Simulation summary

compound & space group & case & experiment & functional & remark & result \\
\hline
Sr2Zr2N5 & P4/mmm & - & - & SG4 & - & calculated band gap 0.00 eV \\
trigonal Mo$_{2}$ZrO$_{8}$ & P$\bar{3}$m1, no. 164 & pressure: 1.5 GPa & - & LDA & - & CBM effective mass 0.84 m_e \\
cubic WO$_{3}$ & - & pressure: 20 GPa & WO3 (monoclinic I (γ-WO3), P21/c) at ambient pressure: band gap 2.71 eV (powder, quasi-cubic crystals, mixed {002}, {200}, {020} facets) & HSE & - & calculated band gap 1.83 eV \\
trigonal AgScSe$_{2}$ & P$\bar{3}$m1, no. 164 & ε$_{biax}$ = +2.25% in the (10$\bar{1}$0) plane & - & GGA-PBEsol & - & volume per atom 21.3 A^3/atom \\
rhombohedral In$_5$GaAlN$_7$ & R3m & -0.5% [0001] uniaxial strain & - & GGA-PBEsol & - & CBM effective mass 0.11 m_e \\
tetragonal SnNa$_{2}$Cl$_{4}$I$_{2}$ & I4/mmm, no. 139 & - & - & GW (G0W0 from r2SCAN) & - & strong-absorption onset (α = 10 μm⁻¹) 5.106 eV; reflectivity R(λ = 589 nm) 7.934 %; 589 nm refractive index 1.784; Im(ñ) at 589 nm 0.000; 193 nm refractive index 2.038; Im(ñ) at 193 nm 0.038 \\
rhombohedral AlCu$_{3}$Ag$_{3}$ & R3m, no. 160 & - & - & GGA-PBEsol & - & volume per atom 14.3 A^3/atom \\
tetragonal Bi$_{2}$Ag$_{2}$O$_{2}$SSe & P4mm, no. 99 & - & - & rev-vdW-DF2 & - & directionally averaged hole effective mass (harmonic mean) 0.432 m_e; shear modulus (VRH average) 34.77 GPa; Young's modulus (Voigt–Reuss–Hill average) 91.26 GPa; C$_{11}$ 138.7 GPa; C$_{12}$ 76.02 GPa \\
orthorhombic Al$_{4}$CO$_{4}$ & Cmc2$_{1}$, no. 36 & ε$_{biax}$ = +1% in the (001) plane & - & M06-HF & - & calculated band gap 10.21 eV \\
tetragonal ScCaSb$_{2}$ & I4/mmm, no. 139 & (001) in-plane biaxial strain of +3.6%, no out-of-plane cell relaxation & - & rev-vdW-DF2 & - & density of electronic states g(E) within roughly 0.2 eV on either side of the Fermi level 0.720 states/eV per atom \\
MgAu2Ga & P63/mmc & - & volume 17.91 Å³/atom (297 K, diffraction) & r²SCAN & - & volume per atom 18.1 A^3/atom \\
Ca2HFBr2 & P-4m2 & - & - & HSE & doubtful: two programs disagree under PBEsol & c lattice constant 8.837 Å \\
Ca4N2HCl & R-3m & on the lattice of Sr4N2HCl & - & GW (G0W0 from r2SCAN) & - & calculated band gap 3.29 eV \\
hexagonal RuMoSi & P$\bar{6}$m2, no. 187 & - & - & HSE & - & heat of formation -0.41 eV/atom \\
β-acetonitrile (C$_{2}$H$_{3}$N) & - & - & - & HSE06+D3 & - & calculated minimum direct band gap 8.435 eV \\
21H-SiC & - & ε$_{biax}$ = +1.5% in the (0001) plane & - & GGA-PBEsol & - & elastic strain energy 8.362 meV atom⁻¹; mean in-plane stress (negative in compression) 8.396 GPa \\
tetragonal Bi$_{2}$Ba$_{4}$S & I4/mmm, no. 139 & - & - & r²SCAN & doubtful: two programs disagree under PBEsol & CBM effective mass 0.30 m_e \\
orthorhombic GaTi$_{2}$ & Cmcm, no. 63 & shear strain of +4.5% between the [001] and [100] directions & - & r²SCAN & - & mean nearest-neighbor separation 2.712 Å; shortest Ti nearest-neighbour distance 2.705 Å; first-shell Ti bond distance (max.) 3.035 Å \\
SrSn2Te3 & P-3m1 & - & - & rVV10+SOC & - & lowest optical phonon frequency at Γ (imaginary shown as negative) 32.19 1/cm \\
tetragonal NbGaBa$_{2}$O$_{6}$ & P4/mmm, no. 123 & ε_[100] = -2.4%, uniaxial & - & LDA & - & calculated minimum direct band gap 1.105 eV \\
cubic GaRuMnNb & F$\bar{4}$3m, no. 216 & ε$_{biax}$ = -4.5% in the (001) plane & - & GGA-PBEsol & - & orbital moment of the most magnetic element 0.034 μB; elastic strain energy 53.43 meV atom⁻¹; mean in-plane stress (negative in compression) -13.38 GPa \\
orthorhombic Ta$_{5}$Sc & Cmmm, no. 65 & pressure: 1 GPa & - & HSE & doubtful: it includes the strain energy of another functional's geometry & enthalpy difference with respect to the Cm structure -50.27 meV atom⁻¹ \\
rhombohedral Pd$_{3}$C & R$\bar{3}$c, no. 167 & - & - & PET-OMat-S (machine-learned potential) & - & volume per atom 13.4 A^3/atom \\
hexagonal NbU$_{2}$ & P6/mmm, no. 191 & - & - & LDA+SOC & - & heat of formation 0.01 eV/atom \\